Computed values

Compound  Space group  System  Method  Remark  Result  expt.
β-Li3AsO4  -  -  PBE  -  mean atomic volume 11 Å3/atom  -
HfNbZrTiO8  I-4, tetragonal  (001) plane strained biaxially by +1.2%  PBE  -  a-axis lattice constant 5.100 angstrom; lattice parameter c 10.43 angstrom; theoretical density 6.594 g cm⁻³; ⟨d_NN⟩ 1.966 angstrom; minimum distance from O to its nearest neighbors 1.922 angstrom; longest center-to-vertex distance in the O coordination polyhedron 2.284 angstrom  -
BiScS3  -  isolated sheet  LDA  -  VBM depth below vacuum 6.7 eV  -
NaLaZr2O6  Imm2, orthorhombic  -  r²SCAN+D3(BJ)-ATM  -  ΔE_f -3.5 eV/atom  -
matlockite-type BaFI  P4/nmm, tetragonal  -1.5% [110] uniaxial strain  PBE+D3(BJ)  doubtful: it relaxed to a cell whose proportions differ from the given one's by over 8%  conduction-band effective mass 0.45 m_0  -
GaTe  -  isolated sheet  PBEsol  -  VBM depth below vacuum 5.3 eV  -
MgAl2O4  R3m, rhombohedral  (0001) plane strained biaxially by -0.5%  LAK  -  mean atomic volume 9 Å3/atom  unstrained MgAl2O4 (Fd-3m): volume 9.87 Å³/atom (diffraction)
Li6CSe  P-6m2  at 12 GPa  PBEsol  -  D(E) averaged from about 0.2 eV below to about 0.2 eV above E_F 0.104 states/eV per atom  -
Sr3ZrTi2O9  P4/mmm, tetragonal  -  PBE  -  mean atomic volume 13 Å3/atom  -
BeZnS2  P3m1  -  AM05  -  calculated direct band gap 3.182 eV  -
SrFeCdBi  I4/mmm, tetragonal  -  r2SCAN  -  D(E) averaged from about 0.2 eV below to about 0.2 eV above E_F 0.874 states/eV per atom; maximum site-projected spin moment 2.689 Bohr magnetons  -
LiZn2O3  C2/c, monoclinic  -1.6% [010] uniaxial strain  r2SCAN  doubtful  D(E) averaged from about 0.4 eV below to about 0.4 eV above E_F 0.544 states/eV per atom  -
Ta3VO10  Pm  at 5 GPa  r2SCAN  -  mean atomic volume 13 Å3/atom  -
CaMg2Bi2  P-3m1, trigonal  -  r2SCAN  -  Voigt–Reuss–Hill shear modulus 25.60 GPa; Young's modulus E in the Hill approximation 62.55 GPa; C11 74.93 GPa; C12 25.22 GPa; C13 18.11 GPa  -
NiCo2Si2  P3m1  on the lattice of NiCo2Ge2  WC  -  D(E) averaged from about 0.2 eV below to about 0.2 eV above E_F 0.814 states/eV per atom  -
spinel Mg2VO4  -  treated as non-magnetic  revPBE  doubtful: it includes the strain energy of another functional's geometry  energy relative to the solution obtained from ferromagnetic initial spins 310.3 meV per V atom  -